DFT results

compound; symmetry; case; method; atomic volume [A^3/atom]; experiment
tetragonal Ac₂Pd₆Si (actinium palladium silicide); P4mm, #99; -; r²SCAN; 19.7; -
tetragonal Cs₁₂HfSiTe₂F₁₆; P4/mmm, #123; -; r²SCAN+rVV10; 25.4; -
wurtzite MgTe; P63mc; -; r²SCAN; 33.8; volume = 33.00 Å³/atom (diffraction)
monoclinic Tl₂Mg₁₅Be₁₅S₃₂ (thallium magnesium beryllium sulfide); P2, #3; spin polarization neglected; r²SCANh; 18.8; -
orthorhombic La₃AgSb₂Te₂; I2₁2₁2₁, #24; -; r²SCAN+rVV10; 30.5; -
trigonal TiNb₂S₆ (titanium niobium sulfide); P-3m1, #164; -; vdW-DF-cx; 18.4; -
TiP-type HfAs; P63/mmc; -; r²SCAN; 19.8; -
tetragonal tin ditelluride (SnTe₂); I4/mcm, #140; -; r²SCAN+rVV10; 31.4; -